{"formula": "ZnHgSSe", "sg": "R3m", "case": "+1% biaxial strain in the (0001) plane", "xc": "PET-OMAD-S+D3(BJ) (machine-learned potential)", "cell volume per atom [Å3/atom]": 23.3}
{"formula": "CdZnSe2", "sg": "P3m1", "case": "external pressure of 2 GPa", "xc": "DFT-r2SCAN", "cell volume per atom [Å3/atom]": 24.9}
{"formula": "rutile (titanium dioxide)", "measured": "volume 10.41 Å³/atom (diffraction)", "xc": "GFN1-xTB (tight binding)", "cell volume per atom [Å3/atom]": 9.3}
{"formula": "Sc2In3Al2N7", "sg": "R3m", "case": "uniaxial strain ε = +1.5% along [0001]", "xc": "PET-OMat-S (machine-learned potential)", "cell volume per atom [Å3/atom]": 11.4}
{"formula": "Nb2W2S3Se5", "sg": "P3m1", "xc": "GFN1-xTB (tight binding)", "cell volume per atom [Å3/atom]": 17.6}
{"formula": "SiSn", "sg": "Imm2", "xc": "DFT-PBE", "cell volume per atom [Å3/atom]": 27.8}
{"formula": "InAlN2", "sg": "P3m1", "case": "uniaxial strain ε = -0.5% along [0001]", "xc": "SevenNet-l3i5 (machine-learned potential)", "cell volume per atom [Å3/atom]": 13.3}
{"formula": "GaAlAs2", "sg": "P1", "case": "P1 site ordering", "xc": "GFN1-xTB (tight binding)", "cell volume per atom [Å3/atom]": 22.8}
{"formula": "Mg4SSe3", "sg": "R3m", "xc": "RPBE", "cell volume per atom [Å3/atom]": 27.3}
{"formula": "HfVO4", "sg": "Pmmn", "case": "external pressure of 8 GPa", "xc": "BLYP", "cell volume per atom [Å3/atom]": 10.4}
{"formula": "LiInHf2O6", "sg": "Pmm2", "case": "external pressure of 3 GPa", "xc": "PET-OMat-S (machine-learned potential)", "cell volume per atom [Å3/atom]": 14.0}
{"formula": "CsTlBr3", "sg": "Fm-3m", "xc": "DFT-PBEsol", "cell volume per atom [Å3/atom]": 38.3}
{"formula": "WMoS2Se2", "sg": "P-6m2", "case": "+1% equibiaxial strain in (0001)", "xc": "PET-OMAD-S+D3(BJ) (machine-learned potential)", "cell volume per atom [Å3/atom]": 17.8}
{"formula": "tantalum phosphide", "sg": "P-6m2", "case": "-0.75% equibiaxial strain in (11-20)", "xc": "DFT-r2SCAN", "cell volume per atom [Å3/atom]": 15.7}
{"formula": "silver indium telluride", "sg": "R3m", "measured": "AgInTe2 (I-42d): volume 33.02 Å³/atom (diffraction)", "xc": "DFT-PBE", "cell volume per atom [Å3/atom]": 35.2}
{"formula": "zirconium tetrabromide", "sg": "P2/c", "case": "-3% equibiaxial strain in (001)", "xc": "rev-vdW-DF2", "cell volume per atom [Å3/atom]": 31.3}
{"formula": "KLaPt2Sb2", "sg": "Pmm2", "case": "-1% biaxial strain in the (001) plane", "xc": "PET-OMat-S (machine-learned potential)", "cell volume per atom [Å3/atom]": 26.8}
{"formula": "HfTiO4", "sg": "Pc", "case": "+1% biaxial strain in the (001) plane", "xc": "PET-OMat-S (machine-learned potential)", "cell volume per atom [Å3/atom]": 11.1}
{"formula": "ZrSnO4", "sg": "P-3m1", "case": "+0.75% equibiaxial strain in (0001)", "xc": "PET-OMat-S+D3(BJ) (machine-learned potential)", "cell volume per atom [Å3/atom]": 14.0}
{"formula": "MgSn2O5", "sg": "Cmcm", "case": "+1% uniaxial strain along [010]", "xc": "DFT-PBEsol", "cell volume per atom [Å3/atom]": 13.1}
{"formula": "GeSi5", "sg": "Imm2", "case": "+2% uniaxial strain along [001]", "xc": "DFT-PBEsol", "cell volume per atom [Å3/atom]": 20.7}
{"formula": "CdZnTe2", "sg": "P-4m2", "case": "-1.2% equibiaxial strain in (110)", "xc": "DFT-PBEsol", "cell volume per atom [Å3/atom]": 30.6}
{"formula": "CsCl-type ScRu", "case": "+3% equibiaxial strain in (111)", "measured": "unstrained ScRu (Pm-3m): volume 16.43 Å³/atom (diffraction)", "xc": "PET-OMAD-S (machine-learned potential)", "cell volume per atom [Å3/atom]": 16.3}
{"formula": "HfNbP2", "sg": "P-6m2", "xc": "MACE-MPA-0 (machine-learned potential)", "cell volume per atom [Å3/atom]": 16.8}
{"formula": "LaCeH6", "sg": "R-3m", "case": "-3.6% equibiaxial strain in (11-20)", "xc": "DFT-PBEsol", "cell volume per atom [Å3/atom]": 9.5}
{"formula": "AgTlSe2", "sg": "I-4m2", "measured": "AgTlSe2 (P-31m): volume 28.01 Å³/atom (diffraction)", "xc": "DFT (LDA)", "cell volume per atom [Å3/atom]": 23.1}
{"formula": "MgCuBiBr", "sg": "P4/mmm", "xc": "DFT (LDA)", "cell volume per atom [Å3/atom]": 22.8}
{"formula": "silica", "sg": "I4/mmm", "case": "uniaxial strain ε = -2% along [100]", "measured": "unstrained SiO2 (P3221): volume 12.55 Å³/atom (diffraction)", "xc": "DFT-r2SCAN", "cell volume per atom [Å3/atom]": 17.3}
{"formula": "barium iodide", "sg": "Pnma", "measured": "volume 42.18 Å³/atom (diffraction)", "xc": "DFT-PBE", "cell volume per atom [Å3/atom]": 45.3}
{"formula": "HfWVC3", "sg": "P-3m1", "case": "external pressure of 15 GPa", "xc": "DFT-r2SCAN", "cell volume per atom [Å3/atom]": 10.1}
{"formula": "InGaAlSb3", "sg": "Imm2", "xc": "DFT-PBEsol", "cell volume per atom [Å3/atom]": 30.8}
{"formula": "Na2NiTiO4", "sg": "P2/m", "case": "+0.75% equibiaxial strain in (100)", "xc": "DFT-PBE", "cell volume per atom [Å3/atom]": 10.8}